Computed values

crystal & space group & system & theory & remark & result & expt. \\
\hline
BiGa$_{3}$GeTe$_{7}$ & P3m1 & -0.75% biaxial strain parallel to (0001) & rVV10 & doubtful: the average over energy may be far from the value at the Fermi level itself, and can even change the other way & density of states within about 0.4 eV of the Fermi level 0.449 states/eV per atom & - \\
F$_{6}$PtRb$_{2}$ & P$\bar{3}$m1 & +2.25% shear deformation between [11$\bar{2}$0] and [1$\bar{1}$00] & PBE & - & energy relative to the unstrained cell 0.345 meV/atom; shear stress 0.286 GPa & - \\
ordered Cd$_{0.5}$Zn$_{0.5}$S & P3m1 & -3.6% [1$\bar{1}$00] uniaxial strain & Stillinger-Weber (force field) & - & energy relative to the unstrained cell 9.676 meV/atom; uniaxial stress, positive in tension -3.686 GPa & - \\
ordered In$_{0.5}$GaAl$_{0.5}$O$_{3}$ & Cm & - & PBE0@PBE & - & calculated band gap 4.51 eV & - \\
Co8SiGe3 & P-6m2 & - & r2SCAN & - & density of states within about 0.4 eV of the Fermi level 0.991 states/eV per atom & - \\
strontiofluorite (F$_{2}$Sr) & - & -1.6% biaxial strain parallel to (110) & PBEsol & - & density 4.429 g/cm³; mean distance to the nearest neighbour 2.467 Å; shortest distance from F to its first shell of neighbours 2.467 Å; longest distance from F to its first shell of neighbours 2.498 Å; strain normal to the (110) plane 1.402 % & unstrained F2Sr (Fm-3m): density = 4.24 g/cm³ (293 K) \\
InGa2AlTe4 & P3m1 & - & PBE+D3(BJ) & doubtful: the gap is so narrow that the bands may be inverted & mean electron effective mass 0.28 m_e & - \\
CCrNRu & P6$_{3}$mc & - & AM05 & - & volume 8.9 Å³/atom & - \\
γ-N$_{4}$Si$_{3}$ & Fd$\bar{3}$m & - & PBEsol+D3(BJ) & - & calculated band gap 3.28 eV & band gap = 4.8 eV (cubic spinel, powder, soft X-ray absorption and emission spectroscopy) \\
wurtzite BP & P6$_{3}$mc & P = 5 GPa & LDA & without LO-TO splitting & highest zone-center phonon frequency 840 cm-1 & BP (zinc blende, F-43m) at ambient pressure: highest zone-centre phonon = 794 cm⁻¹ (300 K, Raman scattering) \\
Al$_{3}$CoIr$_{2}$ & C2/m & -1.2% [010] uniaxial strain & PBEsol & - & net magnetic moment 0.04 μB/atom & - \\
HLiO$_{6}$V$_{2}$ & R3 & - & r2SCAN & - & formation energy -2.07 eV/atom & - \\